Formula & Space group & Case & Theory & V/N [Å^3/atom] & experimental value \\
\hline
Rh2ZnAl & P4/mmm & - & HSE12s & 13.1 & - \\
MgO (magnesium monoxide) & R3m & - & BEEF-vdW & 12.3 & MgO (Fm-3m): volume = 9.34 Å³/atom (300 K, diffraction) \\
strontium calcium indium nitride (Sr2CaInN) & P4/mmm & - & r²SCAN & 27.7 & - \\
ordered Mg0.75Zn0.25O & P3m1 & +1% uniaxial strain along [0001] & PET-MAD-S 1.6 (machine-learned potential) & 11.9 & - \\